When trigonal TiSnS4 [P3m1, trigonal] (-3% biaxial strain in the (0001) plane) is calculated with rVV10, the strain energy is 19.91 meV/atom and the avg. in-plane stress (+ = tension) is -5.103 GPa.
We ran GGA-PBEsol on tetragonal NbZnIn2 [P4/mmm, tetragonal] and found that its bulk modulus K is 112 GPa.
When NiAs-type BaO [P63/mmc] is calculated with r²SCAN, the cell parameter a is 3.785 Å, the lattice constant c is 6.615 Å, the mass density is 6.203 g/cm³ and the average nearest-neighbor distance is 2.741 Å. In the lab, BaO (rock salt, Fm-3m) shows a density of 6.001 g/cm³ (296 K, X-ray density).
When monoclinic Sb2S3 [P21/c, monoclinic] is calculated with rVV10, the volume per atom is 26.6 A^3/atom. Experimentally, Sb2S3 (Pnma) has a volume of 24.38 Å³/atom (293 K, diffraction).
We ran GFN1-xTB (tight binding) on NiAs-type AlAs [P63/mmc] (-1.2% biaxial strain in the (0001) plane) (remark: doubtful: it relaxed to a cell whose proportions differ from the given one's by over 8%) and found that its strain energy is 2.521 meV/atom and its avg. in-plane stress (+ = tension) is -1.833 GPa.
When hexagonal LaAg2Al3 [P6/mmm, hexagonal] is calculated with r²SCAN (remark: without LO-TO splitting), the highest Γ-point phonon frequency is 373 cm^-1.
We ran GGA-PBEsol on Pd2Pt3Ag4 [Fmm2] and found that its longitudinal sound velocity vl (polycrystalline) is 4.241 km/s, its polycrystalline transverse sound velocity is 1.994 km/s and its Debye temperature from elastic constants is 268.0 K.
When hexagonal Ni2Ge [P63/mmc, hexagonal] (-2% biaxial strain in the (0001) plane) is calculated with GGA-PBEsol, the softest optical mode frequency at q = 0 (negative if unstable) is 91.28 cm^-1.
When WSi [Amm2] is calculated with AM05, the electronic DOS in a window of about ±0.4 eV centered on the Fermi energy is 0.353 states/eV per atom.
When trigonal CaVZnF6 [P312, trigonal] (+3.6% biaxial strain in the (0001) plane) is calculated with r²SCAN, the largest local spin magnetic moment μ_spin is 2.438 Bohr magnetons, the strain energy is 9.930 meV/atom and the avg. in-plane stress (+ = tension) is 3.423 GPa.
When tetragonal ordered LiMg0.5Zn0.5As [P-4m2, tetragonal] is calculated with BLYP, the theoretical lowest direct band-gap energy E_dir is 0.808 eV.
When hexagonal Zr3PtGa5 [P-62m, hexagonal] is calculated with r²SCAN, the phonon resistivity ρph perpendicular to c at T = 300 K is 144.5 uOhm cm, the phonon-limited electrical resistivity ρc at 300 K is 102.1 uOhm cm, the electron-phonon coupling constant λ is 0.913 and the mean free path le of conduction electrons at 300 K is 2.017 nm.
We ran optB86b-vdW on Co2Ni4In2BC [I4/mmm] (on the lattice of Ir2Ni4In2BC) and found that its net spin moment is 0.18 μB/atom.
We ran r²SCAN on tetragonal SrZrAu2 [P4/mmm, tetragonal] (on the lattice of SrZrPd2) (remark: doubtful) and found that its mean Fermi velocity ⟨vF⟩ is 3.567 10⁵ m/s.
We ran PBEsol+D3(BJ)-ATM on LuNbO4 [F-43m] and found that its softest optical mode frequency at q = 0 (negative if unstable) is 26.89 cm^-1, its mean electronic dielectric constant ε∞ is 2.386, its orientationally averaged refractive index in the long-wavelength limit is 1.545 and its ne − no is 0.000.
We ran PET-OMAD-S (machine-learned potential) on monoclinic Sc2AlN3 [C2/m, monoclinic] and found that its bulk modulus K is 211 GPa.